DFT results

At the GGA-PBE level, ZrHf$_2$O$_6$ (space group C222) shows a lowest q = 0 optical phonon frequency ν$_{opt}$ (minus sign if imaginary) of -40.35 cm⁻¹.
According to r²SCAN, ScAl$_2$InO$_6$ (space group R3) has an electron effective mass of 0.44 m_e.
According to GW (G₀W₀@PBE), rock-salt SrSe (space group Fm-3m) (-1.2% uniaxial strain along [001]) has a theoretical E$_{gap}$ of 3.41 eV. In experiments on unstrained SrSe (Fm-3m), the band gap is 3.81 eV (single crystal, optical spectra).
At the r²SCAN level, Na$_3$SbO$_4$ (space group P$\bar{4}$3n) (-2% biaxial strain in the (111) plane) shows an electron effective mass of 0.43 m_e.
According to GGA-PBE, C15 ScIr2 (space group Fd-3m) has a DOS within ~0.2 eV of E$_F$ of 0.666 states/eV per atom.
According to PET-OMat-S (machine-learned potential), CsNaCl2 (space group Cmcm) has an enthalpy of formation of -2.01 eV atom⁻¹.
According to PW91, InAl$_2$P$_3$ (space group Pmm2) has a theoretical smallest direct gap of 1.629 eV.
According to GGA-PBE, Ru2PdIrSi2 (space group P-6m2) (on the lattice of Ru2PdNiSi2) has an average distance from each atom to its closest neighbor of 2.462 angstrom and a ⟨d⟩ from the Ir site to its 3 NNs of 2.341 angstrom.
At the rev-vdW-DF2 level, Si5C7 (space group Amm2) (at 2 GPa) (remark: doubtful) shows a DOS within ~0.4 eV of E$_F$ of 0.181 states/eV per atom.
According to r²SCAN, Cd$_2$FeNiO$_5$ (space group Ima2) has a magnetic moment of 0.43 μ_B/atom.
According to r²SCAN, CaGeMoO$_6$ (space group P312) has a theoretical smallest direct gap of 2.433 eV.
At the MACE-MPA-0 (machine-learned potential) level, Ta$_2$Mo$_2$Ge$_3$Si$_5$ (space group Amm2) (remark: without LO-TO splitting) shows a maximum zone-center phonon frequency (no LO-TO splitting) of 350 cm⁻¹.
At the r2SCAN+rVV10 level, GaAs (+4.5% uniaxial strain along [110]) shows a mean atomic volume of 23.1 Å³ per atom. Experimentally, unstrained GaAs (F-43m) has a volume of 22.59 Å³/atom (diffraction).
According to GGA-PBE, NbSTe (space group F$\bar{4}$3m) (remark: without LO-TO splitting) has a maximum zone-center phonon frequency (no LO-TO splitting) of 377 cm⁻¹.
According to GGA-PBEsol, B4 MgO has a hole conductivity effective mass (directional harmonic mean) of 0.974 m_e.
At the WC level, Cu$_3$PS$_4$ (space group Pm) shows a DOS within ~0.4 eV of E$_F$ of 0.425 states/eV per atom.
At the EAM (force field) level, Co$_5$Pd (space group R32) (-2% uniaxial strain along [1-100]) shows an energy relative to the unstrained structure of 2.363 meV/atom and a tension-positive uniaxial stress of -3.355 GPa.
According to GGA-PBEsol, Ag$_2$TaNbO$_6$ (space group R3) (+3.6% biaxial strain in the (0001) plane, other dimensions held) has an energy relative to the unstrained structure of 30.71 meV/atom and a half-trace of the in-plane stress tensor (compression negative) of 10.47 GPa.
At the GGA-PBE level, Mg$_6$CdFeO$_8$ (space group P4/mmm) (-0.5% biaxial strain in the (001) plane) shows a magnetic moment of 0.25 μ_B/atom.
According to rev-vdW-DF2, Cd$_2$Bi$_2$Se$_5$ (space group P$\bar{3}$m1) (remark: doubtful: the gap is so narrow that the bands may be inverted) has a hole conductivity effective mass (directional harmonic mean) of 0.268 m_e.
According to PBE+D3(BJ), 2H-GaS has an elastic constant C$_{33}$ of 39.74 GPa, an elastic constant C$_{44}$ of 9.97 GPa and a Hill-averaged Poisson ratio of 0.247. When it is measured, the C33 is 38 GPa (Brillouin scattering by Polian et al.) and the C44 is 8.1 GPa (β, single crystal, Brillouin scattering).
According to LDA, HfVS$_4$ (space group P$\bar{3}$m1) has a magnetic moment of 0.16 μ_B/atom.
According to LDA, SnGeO$_4$ (space group Cmmm) (+3% uniaxial strain along [100]) (remark: without LO-TO splitting) has a maximum zone-center phonon frequency (no LO-TO splitting) of 773 cm⁻¹.
According to GGA-PBE, a sheet of Sn$_2$SeTe (+1% biaxial strain in its plane) (remark: doubtful: the k-points may have missed a band edge, or a crossing of bands) has an E$_{vac}$ − E$_{CBM}$ of 3.46 eV.
At the HSE06@PBE level, Ga$_2$AlP$_2$As (space group P3m1) shows a theoretical smallest direct gap of 2.340 eV.
According to GGA-PBEsol, ZrHfO$_4$ (space group P2$_1$/m) has an enthalpy of formation of -3.58 eV atom⁻¹.
At the r²SCAN level, Cd3SSeTe (space group P3m1) (ε_biax = +3% in the (0001) plane) (remark: without LO-TO splitting) shows a maximum zone-center phonon frequency (no LO-TO splitting) of 262 cm⁻¹.
At the GW (G₀W₀@PBE) level, 4H-Si (space group P63/mmc) shows a theoretical smallest direct gap of 1.828 eV. In experiments on Si (Fd-3m), the smallest direct gap is 3.4 eV (300 K).
According to rev-vdW-DF2, WMoS$_4$ (space group P$\bar{6}$m2) has a theoretical smallest direct gap of 1.512 eV. Measurements on WMoS4 (alloy, P63/mmc) find a smallest direct gap of 1.85 eV (photoluminescence).
According to GGA-PBEsol, MnTe (space group P6$_3$/mmc) (+1.5% biaxial strain in the (11-20) plane, other dimensions held) has a mean Fermi speed of 3.343 10⁵ m/s, a max. atomic spin moment m$_s$ of 3.675 μ_B, an energy relative to the unstrained structure of 1.628 meV/atom and a half-trace of the in-plane stress tensor (compression negative) of 1.339 GPa. In experiments on MnTe (P63/mmc), the ordered moment is 4.62 μB (for Mn, at 2 K, by neutron diffraction, on a single crystal).
At the GGA-PBE level, Al$_2$S$_3$ (space group R$\bar{3}$c) (+3% biaxial strain in the (0001) plane, other dimensions held) (remark: without LO-TO splitting) shows a maximum zone-center phonon frequency (no LO-TO splitting) of 370 cm⁻¹.
At the HSE06@PBE level, hexagonal CdTe (-3% biaxial strain in the (0001) plane) shows a theoretical E$_{gap}$ of 1.25 eV. In the lab, CdTe (P63mc) shows a band gap of 1.47 eV (film, UV-Vis absorption).